DFT results

Q: What does DFT-HSE06 give for a (110) slab of Ag2HgGeTe3S (space group Cm) (outermost layer a half-occupied layer of Te, subsurface Ag, from the bulk band edges)?
A: The CBM depth below vacuum is 5.01 eV.

Task: estimate the DFT-r2SCAN result for a neutral vacancy on the nickel sublattice (VNi) in nickelphosphide (Ni3P) (Wyckoff position 8g (0.03, 0.13, 0.23), Ni-rich limit).
Answer: formation energy before geometry optimization 0.82 eV and change in net magnetic moment 0.0 μB

Task: estimate the r²SCAN on a learned potential's paths result for Ti migration by the interstitial mechanism in Ti5Ge3 (space group P63/mcm) (path: the easiest).
Answer: migration barrier 0.40 eV

Task: estimate the DFT-HSE06 result for a nitrogen dopant on an oxygen site (NO) in Sr6ScAl(BO3)6 (space group R-3) (18f site at (0.03, 0.88, 0.14)).
Answer: transition level ε(+1/0) measured from the VBM 0.90 eV, transition level ε(+1/0) measured down from the CBM 5.99 eV, transition level ε(0/−1) measured from the VBM 2.74 eV and transition level ε(0/−1) measured down from the CBM 4.15 eV

Task: estimate the r²SCAN+rVV10 with HSE06 band edges result for a fluorine dopant on a sulfur site (FS) in Ag3NbS4 (space group P-43m).
Answer: transition level ε(+1/0) measured from the VBM 1.41 eV, transition level ε(+1/0) measured down from the CBM 1.15 eV, transition level ε(0/−1) measured from the VBM 1.84 eV and transition level ε(0/−1) measured down from the CBM 0.71 eV

Q: What does DFT-HSE06 give for the (10-1) surface of SrV(BO3)2 (space group P-1) (ending in O over half a plane of Sr and B, from the bulk band edges)?
A: The CBM depth below vacuum is 3.90 eV.

Task: estimate the DFT-HSE06 result for a vacancy on the sulfur sublattice (VS) in CuSbS3 (space group R-3) (remark: further charges may be stable).
Answer: transition level ε(+2/+1) measured from the VBM 0.60 eV, transition level ε(+2/+1) measured down from the CBM 0.27 eV, transition level ε(+1/0) measured from the VBM 0.64 eV and transition level ε(+1/0) measured down from the CBM 0.23 eV

Q: What does DFT-r2SCAN give for a (001) slab of EuIrAl4Si2 (space group P4/mmm) (outermost layer a half-occupied layer of Eu, subsurface Si)?
A: The work function φ is 2.82 eV.

Q: What does DFT-r2SCAN give for He_i diffusion in Pt?
A: The migration energy (E_m) for three-dimensional transport is 0.03 eV.

Task: estimate the DFT-HSE06 result for a (001) slab of orthorhombic CaZrO3 (space group Pnma) (outermost layer 2 O, subsurface O, from the bulk band edges).
Answer: ionisation energy 7.04 eV

Task: estimate the r²SCAN+rVV10 result for Mg3Te2Se (space group Cc).
Answer: energy above the hull (EAH) 18 meV atom⁻¹, atomization energy per atom 3.35 eV/atom, calculated density 3.67 g/cm3 and E_form (SOC) -1.152 eV/atom

Q: What does DFT-r2SCAN give for the (001) surface of Zn2GeSiP4 (space group I-4) (ending in half a plane of P over ZnGe, from the bulk band edges)?
A: The ionisation energy is 5.67 eV.

Q: What does r²SCAN with HSE06 band edges give for a germanium dopant on a boron site (GeB) in cristobalite-type BPO4 (in the growth regime where the defect forms most readily) (remark: further charges may be stable)?
A: The formation energy at the VBM for charge state +1 is -2.80 eV, the formation energy at the VBM for charge state 0 is 2.62 eV and the formation energy at the VBM for charge state -1 is 8.26 eV.

Q: What does r²SCAN with HSE06 band edges give for N on Se's site in Cu2MgSnSe4 (space group I-4) (in the growth that favours it most)?
A: The formation energy at the VBM for charge state 0 is 3.15 eV and the formation energy at the VBM for charge state -1 is 3.20 eV.

Task: estimate the DFT-r2SCAN result for an electron trapped by its own lattice distortion in sulvanite (Cu3VS4) (remark: no self-trapped carrier was found).
Answer: E_ST 0.00 eV

Task: estimate the DFT-r2SCAN result for a (110) slab of MgSi23 (space group Pm-3n) (outermost layer Si, subsurface Si and 2 Si).
Answer: work function φ 4.24 eV

Task: estimate the DFT-r2SCAN result for a dilute As impurity in C40 TaSi2 (space group P6222) (remark: it replaces Si).
Answer: enthalpy of solution at saturation 0.88 eV and volume change 2.3 Å³ per solute atom

Q: What does DFT-r2SCAN give for a (0001) slab of Ca3ScAl8 (space group R3m) (outermost layer a half-occupied layer of Ca, subsurface 3 Al and Sc and, on the other side, outermost layer a half-occupied layer of Ca, subsurface Al, Ca, 3 Al and Ca)?
A: The average surface energy is 1.02 J/m2 and the mean tensile surface stress averaged over in-plane directions is 1.2 N/m.

Q: What does DFT-r2SCAN give for a (001) slab of MgZrNi2Bi2 (space group I-42d) (outermost layer a half-occupied layer of Ni, subsurface MgZrBi2)?
A: The shift of the outer Ni atoms toward the vacuum, relative to the slab midplane is -0.40 Å.

Task: estimate the r²SCAN with HSE06 band edges result for an aluminum dopant on a silicon site (AlSi) in La2Si2O7 (space group C2/m).
Answer: no-phonon line energy for electron trapping by the defect in charge state 0 5.20 eV, lattice relaxation energy for electron capture by the 0 charge state 1.14 eV, mean phonon energy of the q → q − 1 electron-capture transition with q = 0 56 meV, S (Huang–Rhys, lower bound) for e⁻ capture at q = 0 20.5, classical electron capture barrier for charge state 0 3.59 eV and emission peak energy for radiative electron capture in charge state 0 4.05 eV

Task: estimate the r²SCAN+rVV10 with HSE06 band edges result for an oxygen dopant on a nitrogen site (ON) in AgC3N2H6S (space group P-1) (2i site at (0.4, 0.26, 0.93), in equilibrium with the host's decomposition products) (remark: further charges may be stable).
Answer: defect formation energy E^f for a mid-gap Fermi level 1.77 eV

Q: What does r²SCAN with HSE06 band edges give for a magnesium dopant on a copper site (MgCu) in Cu2TiSe3 (space group C2/m) (Wyckoff 4i, x = 0.04, y = 0, z = 0.16, growth conditions giving the defect its lowest formation energy) (remark: further charges may be stable)?
A: The defect formation energy E^f for a mid-gap Fermi level is 0.93 eV.

Q: What does DFT-r2SCAN give for the complex formed by a titanium dopant on a hafnium site and an yttrium dopant on a hafnium site (TiHf–YHf) in HfZrO4 (space group Pc) (ordered arrangement of the alloy atoms)?
A: The E_bind ((Ti_Hf–Y_Hf)^{×} formed from Ti_Hf^{×} + Y_Hf^{×}, positive means attraction) is 0.22 eV, the E_bind ((Ti_Hf–Y_Hf)′ formed from Ti_Hf^{×} + Y_Hf′, positive means attraction) is 0.13 eV, the E_bind ((Ti_Hf–Y_Hf)′′ formed from Ti_Hf′ + Y_Hf′, positive means attraction) is -0.10 eV and the E_bind ((Ti_Hf–Y_Hf)′′′ formed from Ti_Hf′′ + Y_Hf′, positive means attraction) is -0.27 eV.

Q: What does r²SCAN+rVV10 give for a (101) slab of chalcopyrite AgGaTe2 (outermost layer Te, subsurface Ga, from the bulk band edges)?
A: The CBM depth below vacuum is 4.39 eV.

Task: estimate the DFT-r2SCAN result for C on O's site next to N on O's site in beta-Ga2O3 (space group C2/m) (remark: C_O–N_O(+4) may not be converged; the host may rearrange around C_O–N_O(+4)).
Answer: E_bind ((C_O–N_O)^{••••} formed from C_O^{••••} + N_O^{×}, positive means attraction) 1.00 eV

Q: What does r²SCAN with HSE06 band edges give for a chlorine self-interstitial (Cl_i) in Tm4O4(BO3)Cl (space group P21/c)?
A: The unpaired-spin count for q = +1 is 0.00, the unpaired-spin count for q = 0 is 1 and the unpaired-spin count for q = -1 is 0.00.

Task: estimate the DFT-r2SCAN result for a (001) slab of CaP7 (space group P21/c) (outermost layer CaP, subsurface 2 P, from the bulk band edges).
Answer: ionisation energy 4.74 eV

Task: estimate the DFT-HSE06 result for the complex formed by a carbon dopant on a nitrogen site and a lithium dopant on a gallium site (CN–LiGa) in GaN (remark: C_N–Li_Ga(+3) can rearrange into a lower defect; C_N–Li_Ga can rearrange into a lower defect).
Answer: net spin magnetic moment m_s at defect charge +3 0 μB

Task: estimate the r²SCAN with HSE06 band edges result for a vacancy on the carbon sublattice (VC) in MgB2C2 (space group Cmce) (8f site at (0, 0.08, 0.77)) (remark: further charges may be stable).
Answer: emission linewidth at room temperature for electron capture by the +2 charge state 0.29 eV

Q: What does DFT-HSE06 give for a lithium dopant on a strontium site (LiSr) in double perovskite Sr2NdTaO6 (remark: 4f levels left out)?
A: The transition level ε(+1/−1) measured from the VBM is 0.90 eV and the transition level ε(+1/−1) measured down from the CBM is 4.38 eV.

Task: estimate the DFT-r2SCAN result for a (121) slab of CaSnO3 (space group Imma) (outermost layer 2 O, subsurface O, from the bulk band edges).
Answer: ionisation energy 6.83 eV
Experiment gives CaSnO3 (Pnma) an ionisation energy of 8.207 eV (film, 17 nm, in situ UPS).

Task: estimate the DFT-r2SCAN result for a dilute Ag impurity in Mn2Co2Al7 (space group C2/m) (remark: it replaces Co; with a chemical potential of -1.03 eV for the replaced atom).
Answer: impurity solution energy relative to its pure element 0.01 eV